PBE predicts that MgSnPbS3 in #107 has a me* of 0.28 m0.
LDA gives magnesium germanium nitride (MgGeN2) in #156 (at 8 gigapascals) a calculated minimum direct energy gap of 0.423 eV. As measured, MgGeN2 (Pna21) has a band gap of 4.28 eV (film, optical transmittance).